Computed values

We ran r2SCAN on GeSi2O6 in No. 21 (+1% uniaxial strain along [100]) and found that its distance from silicon to the furthest atom in its first coordination sphere is 1.612 Å and its average transverse strain is -0.351 %.

When cubic GeTiO3 is calculated with LDA (VWN) (remark: doubtful), the harmonic average of the effective mass of holes over crystal directions is 1.442 m₀.

When ordered GeS0.25Se0.75 in No. 6 is calculated with WC, the effective mass of electrons is 0.23 m₀.

When BaPd2PAs in P4/mmm (+1% biaxial strain in the (001) plane) is calculated with PBEsol, the a is 4.308 Å, the calculated density is 7.221 g/cm³, the mean nearest-neighbour distance is 2.662 Å, the distance from arsenic to the closest atom in its first coordination shell is 2.539 Å, the distance from arsenic to the furthest atom in its first coordination sphere is 2.689 Å and the perpendicular strain ε_⊥ along the (001) normal is -1.102 %.

We ran PBEsol on KAsO2 in No. 166 and found that its elastic modulus C33 is 164.5 GPa, its elastic modulus C44 is 46.52 GPa, its Voigt-Reuss-Hill Poisson ratio ν_VRH is 0.276, its polycrystalline longitudinal elastic wave velocity v_l is 6.145 km/s, its polycrystalline transverse sound velocity is 3.418 km/s and its Debye temperature (elastic) is 469.4 K.

When WO2Br2 in No. 51 (+0.5% uniaxial strain along [100]) is calculated with rev-vdW-DF2, the harmonic average of the effective mass of holes over crystal directions is 1.175 m₀, the strain energy per atom is 0.367 meV per atom and the uniaxial tensile stress (negative in compression) is 1.052 GPa.

When PtAg4 in No. 71 is calculated with PBE, the DOS within ~0.2 eV of E_F is 0.323 states/eV per atom.

We ran PBE0 on baddeleyite-type TiO2 in P21/c and found that its calculated band gap is 4.48 eV. In the lab, TiO2 (TiO2(B)) shows a band gap of 3.0 eV (n-type).

We ran SCAN on a 2D sheet of ZrS2 (-0.75% uniaxial strain along a shortest lattice vector) and found that its calculated band gap is 1.48 eV.

When Cu2InAlO4 in No. 166 (+1% uniaxial strain along [0001]) is calculated with MACE-MPA-0 (machine-learned potential), the V/N is 12.3 Å³ per atom.

When Sn2GeSi in P3m1 (at 1.5 GPa) is calculated with PBE (remark: without LO-TO splitting), the highest phonon wavenumber at q = 0 (without LO–TO splitting) is 336 cm-1.

We ran PBEsol on MnFePt6 in I4/mmm and found that its formation energy per atom is -0.25 eV/atom.

We ran PBE on GaAlSb2 in P3m1 (+1.5% uniaxial strain along [1-100], other dimensions held) and found that its calculated band gap is 0.16 eV.

We ran PBE on cubic PbTiO3 in Pm-3m (started as Pmmm) and found that its calculated band gap is 1.68 eV.

When In2GaAlAs4 in No. 25 (-0.8% biaxial strain in the (100) plane) is calculated with PBE+D4, the harmonic average of the effective mass of holes over crystal directions is 0.063 m₀, the strain energy per atom is 1.308 meV per atom and the average in-plane stress (σ_xx + σ_yy)/2 (tensile > 0) is -1.008 GPa.

When a 2D sheet of InGa5Te5Se is calculated with HSE06@PBE (remark: doubtful), the ionization potential is 5.59 eV.

We ran revTPSS on GeSi3C3Sn in P3m1 (-0.8% uniaxial strain along [11-20]) and found that its DOS within ~0.2 eV of E_F is 0.134 states/eV per atom.

When TaWS3Se in P3m1 is calculated with LDA (remark: doubtful: it includes the strain energy of another functional's geometry), the formation energy per atom is -1.00 eV/atom.

We ran GFN1-xTB (tight binding) on CoNiSi4 in No. 123 (-1.6% uniaxial strain along [100]) and found that its V/N is 14.1 Å³ per atom.

We ran PBE on Sn2ZrTiO6 in No. 25 (+1% uniaxial strain along [001]) and found that its distance from titanium to the furthest atom in its first coordination sphere is 1.716 Å and its average transverse strain is -0.219 %.

When Li2PtGa in No. 216 is calculated with PBE, the a is 6.089 Å, the calculated density is 8.198 g/cm³ and the mean nearest-neighbour distance is 2.637 Å. Experiment gives Li2PtGa (F-43m) a = 6.069 Å (diffraction).

We ran PBE on NbMoN2 in Pmm2 (remark: without LO-TO splitting) and found that its highest phonon wavenumber at q = 0 (without LO–TO splitting) is 586 cm-1.

We ran HSE06 on ordered Sc0.75Al0.25N in No. 187 and found that its calculated band gap is 2.18 eV.

When Ti2NbC2N in No. 107 (on the lattice of Ti2VC2N) is calculated with WC, the DOS within ~0.2 eV of E_F is 0.314 states/eV per atom.

We ran SevenNet-l3i5 (machine-learned potential) on AlV3O6 in Pm (remark: doubtful: it relaxed to a cell whose proportions differ from the given one's by over 8%) and found that its V/N is 10.9 Å³ per atom.

When Mg2ZnO3 in I4/mmm (+1.6% uniaxial strain along [100]) is calculated with LAK, the calculated min. direct gap is 4.330 eV.

We ran PBEsol on Mg4TiSiO8 in No. 156 and found that its wavenumber of the lowest-lying optical phonon at the Brillouin zone centre (negative if imaginary) is 120.2 cm-1, its orientationally averaged electronic relative permittivity ε_r,∞ is 3.186, its zero-frequency electronic refractive index (directional average) is 1.785 and its optical anisotropy Δn (n_e − n_o) is 0.057.

We ran PBE on cubic Ag2O and found that its a is 4.817 Å, its calculated density is 6.888 g/cm³, its mean nearest-neighbour distance is 2.086 Å, its distance from silver to the closest atom in its first coordination shell is 2.086 Å and its distance from silver to the furthest atom in its first coordination sphere is 2.086 Å. When Ag2O (Pn-3m) is measured, a = 4.72 Å (cubic, 298 K) and the density is 7200 kg/m³.

When Zr2Pt2SSe7 in No. 156 is calculated with LDA (remark: doubtful: it includes the strain energy of another functional's geometry), the formation energy per atom is -0.91 eV/atom.

We ran PBE+D3(BJ) on TiMoS4 in No. 10 (+3% biaxial strain in the (001) plane) and found that its V/N is 18.6 Å³ per atom.

When In5AlP4As2 in Cm is calculated with PBEsol (remark: doubtful), the total (electronic + ionic) dielectric constant is 14.5.

We ran PBE on Mg2GeSiN4 in Pc (+0.75% uniaxial strain along [001]) and found that its strain energy per atom is 0.418 meV per atom and its uniaxial tensile stress (negative in compression) is 1.666 GPa.